Simulation summary

| crystal | space group | system | functional | remark | result | lab value |
|---|---|---|---|---|---|---|
| PtAgCu2 | #10 | - | BLYP | - | density of electronic states g(E) within roughly 0.2 eV on either side of the Fermi level 0.349 states/eV per atom; avg. Fermi velocity vF 7.287 10⁵ m/s | - |
| Li2AgSn | #225 | fixed Rh2AgSn cell | WC | - | density of electronic states g(E) within roughly 0.2 eV on either side of the Fermi level 0.273 states/eV per atom; avg. Fermi velocity vF 11.10 10⁵ m/s | - |
| rhombohedral lanthanum orthoferrite | - | uniaxially strained by -1% along [0001] | DFT-LDA | - | density of electronic states g(E) within roughly 0.2 eV on either side of the Fermi level 0.479 states/eV per atom; spin polarisation near the Fermi level -50.07 %; maximum local spin moment 3.475 μ_B | unstrained LaFeO3 (orthorhombic perovskite, Pnma): ordered moment = 4.6 μB (for Fe) |
| SmBi2O4Br | #123 | - | PBEsol+SOC | - | density of electronic states g(E) within roughly 0.2 eV on either side of the Fermi level 0.802 states/eV per atom; maximum local spin moment 4.936 μ_B; largest orbital moment magnitude on any atom 1.733 μ_B | - |
| Hf2TiN2 | #166 | - | r2SCAN+SOC | doubtful: the average over energy may be far from the value at the Fermi level itself, and can even change the other way | density of electronic states g(E) within roughly 0.2 eV on either side of the Fermi level 0.389 states/eV per atom | - |
| InGa3NAs3 | #6 | (010) biaxial strain, ε = +1% | AM05 | - | density of electronic states g(E) within roughly 0.2 eV on either side of the Fermi level 0.059 states/eV per atom | - |
| Ba2InO4 | #139 | - | r2SCAN meta-GGA | doubtful: two programs disagree under PBEsol | density of electronic states g(E) within roughly 0.2 eV on either side of the Fermi level 1.020 states/eV per atom | - |
| CoCuAl2 | #67 | fixed IrCuAl2 cell | HSE06 hybrid DFT | - | density of electronic states g(E) within roughly 0.2 eV on either side of the Fermi level 0.082 states/eV per atom | - |
| LaPdCu2 | #160 | - | MN12-L | - | density of electronic states g(E) within roughly 0.2 eV on either side of the Fermi level 0.496 states/eV per atom; avg. Fermi velocity vF 4.306 10⁵ m/s | - |
| SrCa2LaNi | #123 | (100) biaxial strain, ε = -1.5% | r2SCAN meta-GGA | - | density of electronic states g(E) within roughly 0.2 eV on either side of the Fermi level 0.722 states/eV per atom; strain-induced change in total energy 3.352 meV/atom; mean in-plane normal stress in the tension-positive convention -1.008 GPa | - |
| TiNi2 | #63 | uniaxially strained by +2% along [010] | HSE06 hybrid DFT | doubtful: the average over energy may be far from the value at the Fermi level itself, and can even change the other way | density of electronic states g(E) within roughly 0.2 eV on either side of the Fermi level 0.562 states/eV per atom | - |
| Hf2B3C | #44 | - | r2SCAN+SOC | - | density of electronic states g(E) within roughly 0.2 eV on either side of the Fermi level 0.274 states/eV per atom | - |
| PtZn2 | #139 | - | HSE12+SOC | - | density of electronic states g(E) within roughly 0.2 eV on either side of the Fermi level 0.296 states/eV per atom; avg. Fermi velocity vF 8.284 10⁵ m/s | - |
| AuCu2AsTe4 | I-42m | - | r2SCAN meta-GGA | - | density of electronic states g(E) within roughly 0.2 eV on either side of the Fermi level 0.283 states/eV per atom | - |
| alpha-wolfram | - | uniaxial [111] strain of +1%, laterally clamped | optB86b-vdW | - | density of electronic states g(E) within roughly 0.2 eV on either side of the Fermi level 0.463 states/eV per atom; avg. Fermi velocity vF 8.128 10⁵ m/s; Drude plasma energy ħω_p averaged over directions 7.628 eV; intraband plasma frequency ωp (E ∥ ab) 7.628 eV; intraband plasma frequency ωp (E ∥ c) 7.628 eV; direction-averaged resistivity scaling figure of merit (ρ0λ) 8.232 10⁻¹⁶ Ω m² | W (Im-3m): product of resistivity and mean free path = 10.1 10⁻¹⁶ Ω m² (film, by Fuchs' model, Fuchs-Sondheimer fit of resistivity against thickness); unstrained W (Im-3m): plasma energy = 6.2 eV (295 K, Drude fit), plasma energy = 6.4 eV |
| Sc3Pb | P63/mmc | - | HSE06 hybrid DFT | - | density of electronic states g(E) within roughly 0.2 eV on either side of the Fermi level 1.236 states/eV per atom | - |
| Sc3CoIn2 | #123 | - | HSE06 hybrid DFT | - | density of electronic states g(E) within roughly 0.2 eV on either side of the Fermi level 0.269 states/eV per atom; spin polarisation near the Fermi level 7.45 %; maximum local spin moment 1.807 μ_B | - |
| TiGeSi | #15 | - | optB88-vdW | - | density of electronic states g(E) within roughly 0.2 eV on either side of the Fermi level 0.378 states/eV per atom | - |
| NiAlH6 | #148 | - | DFT (PBEsol) | - | density of electronic states g(E) within roughly 0.2 eV on either side of the Fermi level 0.137 states/eV per atom; Voigt–Reuss–Hill shear modulus 29.33 GPa; E_VRH 67.76 GPa; elastic stiffness constant C11 65.56 GPa; elastic stiffness constant C12 -4.38 GPa; elastic stiffness constant C13 19.01 GPa | - |
| MgMoCu2 | P4/mmm | - | BLYP | - | density of electronic states g(E) within roughly 0.2 eV on either side of the Fermi level 0.493 states/eV per atom; avg. Fermi velocity vF 5.221 10⁵ m/s | - |
| TaCoRh | C2/m | -1% biaxial strain in the (001) plane | DFT (PBEsol) | - | density of electronic states g(E) within roughly 0.2 eV on either side of the Fermi level 0.748 states/eV per atom; strain-induced change in total energy 3.877 meV/atom; mean in-plane normal stress in the tension-positive convention -4.703 GPa | - |
| Ta5W3 | #65 | - | r2SCAN meta-GGA | - | density of electronic states g(E) within roughly 0.2 eV on either side of the Fermi level 0.864 states/eV per atom | - |
| Sc3As2S | #164 | +3.6% equibiaxial strain in (0001), other strain components zero | MS0 | - | density of electronic states g(E) within roughly 0.2 eV on either side of the Fermi level 0.313 states/eV per atom; strain-induced change in total energy 28.65 meV/atom; mean in-plane normal stress in the tension-positive convention 6.745 GPa | - |
| niobium(II) oxide (NbO) | #166 | - | vdW-DF2 | - | density of electronic states g(E) within roughly 0.2 eV on either side of the Fermi level 0.516 states/eV per atom; avg. Fermi velocity vF 6.585 10⁵ m/s | - |
| Ca2Au3Ga | #8 | - | optB88-vdW | - | density of electronic states g(E) within roughly 0.2 eV on either side of the Fermi level 0.543 states/eV per atom | - |
| titanium(II) sulfide (TiS) | #194 | uniaxially strained by -1.2% along [1-100] | r2SCAN meta-GGA | - | density of electronic states g(E) within roughly 0.2 eV on either side of the Fermi level 0.583 states/eV per atom; avg. Fermi velocity vF 2.732 10⁵ m/s; strain-induced change in total energy 0.700 meV/atom; stress along the uniaxial loading direction (positive for tension) -1.681 GPa | - |
| Y2ZnNi3 | #166 | - | rVV10 | - | density of electronic states g(E) within roughly 0.2 eV on either side of the Fermi level 0.704 states/eV per atom | - |
| Zr3InC | #221 | - | r2SCAN+rVV10 | - | density of electronic states g(E) within roughly 0.2 eV on either side of the Fermi level 0.456 states/eV per atom | - |
| ScRh2Si2 | #139 | - | DFT-LDA | - | density of electronic states g(E) within roughly 0.2 eV on either side of the Fermi level 0.415 states/eV per atom | - |
| BaPtBiO6 | P312 | +0.5% uniaxial strain along [11-20] | DFT (PBEsol) | - | density of electronic states g(E) within roughly 0.2 eV on either side of the Fermi level 0.828 states/eV per atom; strain-induced change in total energy 0.103 meV/atom; stress along the uniaxial loading direction (positive for tension) 0.435 GPa | - |
| ordered GeS1.5Te0.5 | #156 | - | rVV10 | - | density of electronic states g(E) within roughly 0.2 eV on either side of the Fermi level 0.386 states/eV per atom | - |
| Be2Ti | P6/mmm | - | HSE06 hybrid DFT | - | density of electronic states g(E) within roughly 0.2 eV on either side of the Fermi level 0.429 states/eV per atom; avg. Fermi velocity vF 5.437 10⁵ m/s | - |